First-principles data

[LDA] BaO (barium oxide) (space group P6_3mc): atomic volume = 22.7 Å^3/atom
[r2SCAN] Zn3Sn2Te5 (space group I-4m2): atomic volume = 34.5 Å^3/atom
[SevenNet-0 (machine-learned potential)] C49 titanium disilicide (space group Cmcm), +1% (100) biaxial strain: atomic volume = 14.5 Å^3/atom; vs experiment: unstrained TiSi2 (Fddd): volume 14.14 Å³/atom (diffraction)
[PBEsol] ordered Hf0.5Ti0.5Au (space group P4mm), -0.75% (001) biaxial strain: atomic volume = 17.5 Å^3/atom
[GFN1-xTB (tight binding)] ordered In0.5Ga0.5P (space group P-4m2), (3+3) SL: atomic volume = 24.1 Å^3/atom
[rev-vdW-DF2] MoN2 (molybdenum dinitride) (space group Fd-3m): atomic volume = 26.0 Å^3/atom
[PBEsol] GaSb (gallium antimonide) (space group R-3m): atomic volume = 28.8 Å^3/atom
[PET-MAD-S 1.6 (machine-learned potential)] Sn2CdPbTeSe3 (space group Pmmm): atomic volume = 28.0 Å^3/atom